Calculated properties

Be2SiO4 in I-42d
functional: r2SCAN
formation energy from the elements: -2.93 eV atom⁻¹
lab value: Be2SiO4 (phenacite, R-3): formation enthalpy -2143 kJ/mol (298 K)

monoclinic Ni12GaTe20Cl3 in C2/m, #12
functional: r2SCAN+rVV10
formation energy from the elements: -0.34 eV atom⁻¹

cubic RuGe in Pm-3m, #221
functional: r2SCAN
formation energy from the elements: -0.21 eV atom⁻¹

GdMg3N3 in P63/mmc
functional: r2SCAN
formation energy from the elements: -1.12 eV atom⁻¹

3R-MoS2 in R3m
functional: HSE06+D3
formation energy from the elements: -0.97 eV atom⁻¹
lab value: MoS2 (P63/mmc): formation enthalpy -276.1 kJ/mol (single crystal, 298 K)

monoclinic TiNbO3(PO4) in Pc, #7
functional: HSEsol
formation energy from the elements: -2.81 eV atom⁻¹

monoclinic silver oxalate (AgCO2) in P21/c, #14
functional: r2SCAN
formation energy from the elements: -0.84 eV atom⁻¹
lab value: formation enthalpy -337 kJ/mol

trigonal CsK2Bi2ScO6 in P-3, #147
functional: r2SCAN
formation energy from the elements: -1.93 eV atom⁻¹

hexagonal Hf5Sn2B8 in P-6m2, #187
functional: r2SCAN
formation energy from the elements: -0.89 eV atom⁻¹

triclinic GdAg14Cd6GaSn6Te14Se14 in P1, #1
functional: r2SCAN+rVV10
formation energy from the elements: -0.34 eV atom⁻¹

alpha-Mg2V2O7 in P21/c
functional: r2SCAN
formation energy from the elements: -2.78 eV atom⁻¹
lab value: Mg2V2O7 (triclinic, P-1): formation enthalpy -2835.9 kJ/mol (298 K)

Sc23MoTeSe23S24 in P1
functional: r2SCAN
formation energy from the elements: -1.63 eV atom⁻¹

rhombohedral CoAlO3 in R-3, #148
functional: HSE06
formation energy from the elements: -2.19 eV atom⁻¹

Mn2Co12Ir12B in P3
functional: r2SCAN
formation energy from the elements: 0.00 eV atom⁻¹

monoclinic Mg3Cr2O9 in P21/m, #11
functional: r2SCAN
formation energy from the elements: -2.35 eV atom⁻¹

tetragonal SrY2Ge4O12 in P4/nbm, #125
functional: r2SCAN
formation energy from the elements: -2.56 eV atom⁻¹

perovskite calcium hafnate
functional: PBE0
formation energy from the elements: -3.48 eV atom⁻¹
lab value: formation enthalpy -425.1 kcal/mol, or -3.687 eV/atom (298 K)

orthorhombic BaGeN2 in Cmce, #64
functional: PBEsol
formation energy from the elements: -0.64 eV atom⁻¹

orthorhombic CdSnAs4 in Pnma, #62
functional: r2SCAN+rVV10
formation energy from the elements: 0.04 eV atom⁻¹

rhombohedral RbBa2Ca2H9 in R-3m, #166
functional: r2SCAN+rVV10
formation energy from the elements: -0.56 eV atom⁻¹

monoclinic ZrTa2O7 in C2/c, #15
functional: HSEsol
formation energy from the elements: -3.18 eV atom⁻¹

ZrTiNi6 in P63/mmc
functional: r2SCAN
formation energy from the elements: -0.42 eV atom⁻¹

Cu23O12 in P222
functional: r2SCAN+U+rVV10
formation energy from the elements: -0.55 eV atom⁻¹

RbSc2Hf5N8 in P-3m1
functional: r2SCAN
formation energy from the elements: -1.77 eV atom⁻¹